Calculated properties

Crystal & Space group & System & Functional & Bulk modulus K [GPa] & experiment \\
\hline
trigonal CsRbSnF$_{6}$ (cesium rubidium tin fluoride) & P3m1, No. 156 & - & PET-MAD-S 1.6 (machine-learned potential) & 28 & - \\
orthorhombic FeCoNi$_{2}$ intermetallic & Cmmm, No. 65 & - & EAM (force field) & 164 & - \\
cubic Cs$_{2}$PtH$_{6}$ (cesium platinum hydride) & Fm$\bar{3}$m, No. 225 & - & vdW-DF & 14 & - \\
HfZr2SiO8 & R-3m & - & MACE-MPA-0 (machine-learned potential) & 233 & - \\
In4CN3 & Pm-3m & on the lattice of Hf4CN3 & PBEsol & 268 & - \\
cubic Li$_{2}$MgPb intermetallic & Fm$\bar{3}$m, No. 225 & - & MACE-MPA-0 (machine-learned potential) & 22 & - \\
monoclinic Zn$_{2}$Hg$_{2}$SeTe$_{3}$ & Pm, No. 6 & - & SevenNet-0 (machine-learned potential) & 40 & - \\
rhombohedral Al$_{6}$ScInN$_{8}$ (aluminum scandium indium nitride) & R$\bar{3}$m, No. 166 & - & SevenNet-0+D3(BJ) (machine-learned potential) & 222 & - \\
cubic Pb$_{2}$AlTaO$_{6}$ (lead aluminum tantalum oxide) & Fm$\bar{3}$m, No. 225 & - & PBEsol & 189 & - \\
TiAl3N4 & P-43m & - & SevenNet-l3i5 (machine-learned potential) & 153 & - \\
trigonal CoCu intermetallic & P$\bar{3}$m1, No. 164 & - & MACE-MPA-0 (machine-learned potential) & 159 & - \\
monoclinic MnFe$_{2}$Ni intermetallic & C2/m, No. 12 & - & PET-OMat-S (machine-learned potential) & 74 & - \\
ZnSiH6 & Imma & - & PET-OMat-S (machine-learned potential) & 25 & - \\
SnSe & Fm-3m & on the lattice of PbSe & SevenNet-l3i5 (machine-learned potential) & 33 & unstrained SnSe (alpha-SnSe, GeS type, orthorhombic Pnma): bulk modulus = 31.1 GPa (synchrotron powder XRD in DAC) \\
HfSeTe & P3m1 & - & LDA & 39 & - \\
trigonal Tl$_{2}$SnF$_{6}$ (thallium tin fluoride) & P$\bar{3}$m1, No. 164 & - & PBEsol & 34 & - \\